First-principles data

Hg2Cd3S4Te (R3m), +0.75% biaxial strain in the (10-10) plane; Stillinger-Weber (force field); V/N 26.6 Å3/atom
Ag3SnF7 (R3m); DFT-r2SCAN; V/N 13.9 Å3/atom
Zr4Co4AlIn (C2/m); MACE-MPA-0 (machine-learned potential); V/N 16.7 Å3/atom
AuGa₃Ag₁₂ (No. 42); DFT-r2SCAN; V/N 17.0 Å3/atom
C₆Cl₂N₂S₄ (No. 14); PET-MAD-S 1.6+D3(BJ) (machine-learned potential); V/N 16.5 Å3/atom; vs experiment: volume = 16.90 Å³/atom (293 K, diffraction)
PbO₂ (No. 87); PET-MAD-S 1.6 (machine-learned potential); V/N 17.8 Å3/atom; vs experiment: PbO2 (P42/mnm): volume = 13.87 Å³/atom (diffraction)
Al₃B₄N₆As (No. 160); DFT-r2SCAN; V/N 9.0 Å3/atom
ordered HfCuGe₀.₅Si₀.₅As (No. 115); AM05; V/N 15.6 Å3/atom